Calculated properties

crystal & space group & case & theory & result & observed \\
\hline
lithium thiogallate & P$\bar{3}$m1, trigonal & Br$_{S}$ defect, substituted fraction x = 1/18 & DFT (PBEsol) & computed largest spacing between adjacent energy levels near the Fermi level 1.405 eV; computed energy of the lowest unoccupied state relative to the highest occupied state 0.000 eV & undoped LiGaS2 (Pna21): band gap = 4.15 eV \\
gallium selenide & - & Vac$_{Ga}^{0}$ defect in a sheet, 36-atom supercell, Ga-rich conditions & PET-OMat-S (machine-learned potential) & energy of formation 2.28 eV & - \\
Al1 B1 N1 P1 & R3m, rhombohedral & (11$\bar{2}$0) face, 6.3 Å slab & WC & electron affinity 3.93 eV & - \\
As1 P1 S3 Y4 & P$\bar{6}$m2, hexagonal & - & DFT (PBEsol) & polycrystalline shear modulus in the Voigt-Reuss-Hill approximation 32.76 GPa; Hill Young's modulus E$_{H}$ 85.23 GPa; elastic modulus C$_{11}$ 121.6 GPa; elastic modulus C$_{12}$ 64.81 GPa; elastic modulus C$_{13}$ 33.63 GPa; elastic modulus C$_{33}$ 135.8 GPa & - \\
chromium niobate & I$\bar{4}$m2, tetragonal & (100) face, 3.9 Å slab & DFT (PBEsol) & electron affinity 4.60 eV & - \\
C5 Ta4 & I4/m, tetragonal & (001) face, 4.4 Å slab & DFT (PBE) & γ$_{surf}$ 1.49 J/m^2 & - \\
Pd2Al & Pnma & (010) surface, 6.2 Å film & DFT (PBE) & computed band gap 0.00 eV & - \\
wurtzite InP & P63mc & - & HSE06@PBE & computed band gap 1.17 eV & InP (P63mc): band gap = 1.42 eV (nanostructure, 300 K, photoluminescence) \\